Computed values

Compound, Symmetry, System, Functional, Remark, Result, experiment
Ag3TeF8, C222, -, r2SCAN-L, doubtful: it includes the strain energy of another functional's geometry, ΔE_f -1.48 eV per atom, -
CuNbO3, C2/m, +1% uniaxial strain along [001], r2SCAN meta-GGA, -, lattice constant a 9.522 Å; b lattice parameter 8.526 Å; unit-cell edge length c 6.817 Å; theoretical density 4.907 g/cc; average nearest-neighbor distance ⟨d_NN⟩ 1.843 Å; distance from copper to the closest atom in its first coordination shell 1.799 Å, "CuNbO3 (C2/m): a = 9.499, b = 8.439, c = 6.768 Å (powder X-ray diffraction, on the paper's own axes)"
Bi3SbSeTe5, "Pm, monoclinic", +0.5% isotropic strain within the (001) plane, HSE06+D3, -, volume 33.2 A^3/atom, -
Ga5CoY, "P4/mmm, tetragonal", +2.25% isotropic strain within the (001) plane, DFT (PBEsol), -, "density of electronic states g(E) within roughly 0.2 eV on either side of the Fermi level 0.290 states/eV per atom; E(ε) − E(0) 9.378 meV per atom; average in-plane normal stress (+ tensile, − compressive) 4.086 GPa", -
Ti5Ta, P-62m, +2.4% uniaxial strain along [0001], HSE12s, -, volume 17.6 A^3/atom, -
Ru4NbGe3, "Pmmm, orthorhombic", -, PBEsol+SOC, -, calculated bandgap 0.00 eV, -
Pd5Pt2Fe2, "C2/m, monoclinic", ferromagnetic (010) planes stacked antiferromagnetically, DFT (PBEsol), -, volume 14.1 A^3/atom, -
Al2CoIr2FeZr2, "P-4m2, tetragonal", -, DFT (PBEsol), -, lattice constant a 4.354 Å; unit-cell edge length c 6.173 Å; theoretical density 10.44 g/cc; average nearest-neighbor distance ⟨d_NN⟩ 2.668 Å; distance from iron to the closest atom in its first coordination shell 2.667 Å; distance from Fe to its farthest first-shell neighbor 2.668 Å, -